DFT results

A sheet of W4SSe7 in Cm (1 layer) was studied in LDA, where its calculated bandgap energy equals 1.6 eV. A (110)-oriented surface of indium gallium aluminum phosphide InGaAlP$_{3}$ in C222$_{1}$ (15.9 Å film) was studied in r2SCAN, where its calculated bandgap energy equals 0.9 eV. Within HSE06+D3(BJ)-ATM, a slab model of the (11-20) surface of ordered Mg$_{0.5}$Zn$_{0.5}$Se (about 8 Å thick ({110} on the underlying cubic axes), with O for the outermost Se) is found to have a calculated bandgap energy of 2.7 eV. A slab model of the (0001) surface of intermetallic Mg$_{3}$Au (about 8 Å thick, with Mn for the outermost Mg) was studied in LDA, where its calculated bandgap energy equals 0.0 eV. The (010) surface of β-Ga2Se3 in Cc (5.8 Å film) was studied in LDA, where its calculated bandgap energy equals 1.3 eV. In the lab, bulk Ga2Se3 (β, Cc) shows a band gap of 2.04 eV (77 K, indirect, electroabsorption). Within HSE06@PBE, a (10-10)-oriented wurtzite zinc(II) sulfide surface in P6$_{3}$mc (9.8 Å film) is found to have a calculated bandgap energy of 3.5 eV. When bulk ZnS (2H, P63mc) is measured, the band gap is 3.91 eV (2 K, gap at Gamma). Within SCAN, a (100)-oriented surface of calcium magnesium hydride CaMgH$_{4}$ in P2$_{1}$/m (17.3 Å film) is found to have a calculated bandgap energy of 2.9 eV. Ta2O5 in Pmmn was studied in HSE06@PBE, where its calculated bandgap energy equals 4.0 eV. As measured, Ta2O5 (phase not stated) has a band gap of 4.2 eV (300 K). In$_{4}$AlP$_{4}$Sb in I-4 was studied in GW (G₀W₀@PBE), where its calculated bandgap energy equals 1.4 eV. Within PBE+D3(BJ), Sb$_{4}$SSe$_{2}$Te$_{3}$ in Cm is found to have a calculated bandgap energy of 0.2 eV. a (110)-oriented intermetallic CuInAl surface in Fmmm (6.6 Å film) was studied in PBEsol, where its calculated bandgap energy equals 0.0 eV. A freestanding sheet of SnSSe in C2/m (1 layer) was studied in HSE06, where its calculated bandgap energy equals 1.5 eV. When SnSSe (alloy, P-3m1) is measured, the band gap is 1.59 eV (nanostructure, diffuse reflectance). Within PBE, SnSiC2 in Cm is found to have a calculated bandgap energy of 2.2 eV. Within PBEsol, the (11-20) surface of In4AlAs2Sb3 in R3m (9.0 Å film) is found to have a calculated bandgap energy of 0.7 eV. Within PBEsol, a (110)-oriented ordered Mg$_{0.5}$Zn$_{0.5}$O surface in P4/mmm (17.0 Å film) is found to have a calculated bandgap energy of 1.4 eV. In the lab, Mg0.5Zn0.5O (alloy) shows a band gap of 4.5 eV (film). A freestanding sheet of 2H-tungsten(IV) telluride in P6$_{3}$/mmc (2 layers) was studied in HSE06@PBE, where its calculated bandgap energy equals 1.5 eV. When WTe2 (1T', 6-layer polytype) is measured, the band gap is 0.06 eV (quantum spin Hall monolayer on bilayer graphene/6H-SiC, ARPES).